First-principles data

formula & space group & case & experiment & method & remark & result \\
\hline
Mg$_8$Zn$_4$O$_{11}$Cl & P3m1, #156 & - & - & SCAN & doubtful & largest local spin magnetic moment μ$_{spin}$ 0.016 μ_B \\
BN (boron nitride) & P$\bar{6}$m2, #187 & sheet, number of layers: 3 & - & SCAN & - & IP 6.02 eV \\
Li-Mg-Cd compound Li$_4$Mg$_3$Cd & R$\bar{3}$m, #166 & zinc atom occupying a magnesium lattice site (8-fold site), sublattice concentration 1/12 & - & GGA-PBEsol & doubtful: it includes the strain energy of another functional's geometry & substitutional energy 0.09 eV \\
(010)-oriented PtPdSe$_2$S$_2$ surface & P2$_1$/c, #14 & thickness t = 5.6 Å & - & HSE06@PBE & - & IP 5.61 eV \\
NbVC (niobium vanadium carbide) & P3m1, #156 & - & - & GGA-PBEsol & - & lattice parameter along the a axis 2.999 Å; cell parameter along the c axis 4.718 Å \\
MgSb2 & P21/m & - & - & GGA-PBE & doubtful: it includes the strain energy of another functional's geometry & ΔH$_f$ -0.05 eV/atom \\
PdTa2N3Br3 & Cm & - & - & LDA & - & ΔH$_f$ -0.92 eV/atom \\
SnPtSe$_4$ (tin platinum selenide) & C2/m, #12 & sheet, 1-layer-thick film & - & r2SCAN+SOC & - & calculated band gap 1.06 eV \\
MnPtTe2 & P-3m1 & (10-10) surface, 7.4 Å film & - & GGA-PBE & - & magnetization M 1.21 μB per atom \\
NaV$_3$O$_8$ (sodium trivanadate) & P2$_1$/m, #11 & neutral oxygen self-interstitial, 48-atom supercell & - & HSE03 & - & calculated largest eigenvalue gap in the neighborhood of the Fermi level 2.507 eV; calculated HOMO-LUMO gap 2.507 eV \\
(110)-oriented cubic indium(III) nitride surface & - & thickness t = 3.5 Å & bulk InN (zincblende, F-43m): band gap = 0.61 eV (direct) & GGA-PBEsol & - & calculated band gap 1.15 eV \\
Ti-Ta-Al compound TiTaAl$_4$ & Amm2, #38 & neutral missing aluminum atom (site 3 of 4), 36-atom supercell & - & rSCAN & - & DOS within ~0.4 eV of E$_F$ 0.405 states/eV per atom \\
BaSr$_3$O$_2$I$_4$ & Cm, #8 & - & - & GGA-PBE & doubtful & reciprocal of the direction-averaged inverse hole effective mass 1.141 m_e \\
InGaSSe & P3m1, #156 & sheet, 1-layer-thick film & - & PBE+D3 & - & IP 5.83 eV \\
ZnSe & - & (110) film, about 8 Å thick & - & RPBE & - & IP 5.54 eV \\
AlInPAs & I2$_1$2$_1$2$_1$, #24 & - & - & AM05 & doubtful: it includes the strain energy of another functional's geometry & mixing enthalpy with respect to P$\bar{4}$m2 In$_2$PAs and P$\bar{4}$m2 Al$_2$PAs 0.891 meV atom⁻¹ \\
Ti$_2$CN & R$\bar{3}$m, #166 & phosphorus atom occupying a nitrogen lattice site, x_P = 14.3% & - & r²SCAN & - & DOS within ~0.4 eV of E$_F$ 0.318 states/eV per atom \\
beta-lead monoxide & Pbcm, #57 & sheet, number of layers: 2 & bulk PbO (P4/nmm): smallest direct gap = 2.84 eV (300 K, optical absorption) & LDA & - & calculated smallest direct gap 2.613 eV \\
Sn2SSe3 & - & sheet & - & HSE & - & calculated band gap 1.49 eV \\
TaMoSe$_4$ (tantalum molybdenum selenide) & P$\bar{3}$m1, #164 & - & - & r²SCAN & doubtful: the average over energy may be far from the value at the Fermi level itself, and can even change the other way & DOS within ~0.4 eV of E$_F$ 0.329 states/eV per atom \\
CuGaTe$_2$ (copper gallium telluride) & R3m, #160 & phosphorus atom occupying a tellurium lattice site (next to 1 Cu and 3 Ga), x_P = 7.14% & - & GGA-PBEsol & - & DOS within ~0.4 eV of E$_F$ 0.186 states/eV per atom \\
kesterite copper zinc tin sulfide & - & - & - & LDA & - & calculated largest eigenvalue gap in the neighborhood of the Fermi level 0.459 eV; calculated HOMO-LUMO gap 0.172 eV \\
Zr2TiGeO8 & Cm & N substituting for O (site 6 of 8), 12.5% N & - & GGA-PBEsol & - & lattice parameter along the a axis 11.52 Å; b lattice parameter 3.862 Å; cell parameter along the c axis 7.523 Å; average distance from the dopant site to its 3 nearest neighbors 2.129 Å; relative change in volume per atom 0.483 % \\
Cu-Ni-Zn compound Cu$_3$NiZn$_4$ & I4/mmm, #139 & - & - & LDA & - & ΔH$_f$ -0.17 eV/atom \\
GeSi$_2$ & C2/m, #12 & - & - & HSE06@PBE & - & calculated largest eigenvalue gap in the neighborhood of the Fermi level 1.225 eV; calculated HOMO-LUMO gap 1.225 eV \\
Na2ThF6 & P-62m & - & - & GGA-PBEsol & - & ΔH$_f$ -3.55 eV/atom \\
Pd2GeSi & P21 & (100) surface, 4.9 Å film & - & GGA-PBEsol & - & work function Φ 4.58 eV \\
HfTiO4 & Pc & (010) surface, 10.0 Å film & HfTiO4 (orthorhombic, Pbcn): optical gap = 3.42 eV (film, as deposited, indirect allowed transition, XPS Hf:Ti 0.48:0.52, optical absorption) & vdW-DF-cx & - & calculated band gap 2.94 eV \\
Au2CuSn3 & P-3m1 & - & - & r²SCAN & - & DOS within ~0.4 eV of E$_F$ 0.314 states/eV per atom \\
Ti6C5N & C2/m & S substituting for C (site 1 of 3), 1 in 15 & - & LDA & - & lattice parameter along the a axis 5.254 Å; b lattice parameter 9.077 Å; cell parameter along the c axis 5.243 Å; average distance from the dopant site to its 6 nearest neighbors 2.281 Å; relative change in volume per atom 2.590 % \\
Mn-Fe-Co compound MnFeCo & Fmm2, #42 & (100) surface plane, thickness t = 6.8 Å & - & GGA-PBEsol & doubtful & E$_{surf}$ 2.76 J/m² \\
Mg-Zn-In compound Mg$_2$ZnIn & Imm2, #44 & - & - & GGA-PBEsol & doubtful: it includes the strain energy of another functional's geometry & mixing enthalpy with respect to P$\bar{6}$m2 MgIn and P$\bar{6}$m2 MgZn 7.150 meV atom⁻¹ \\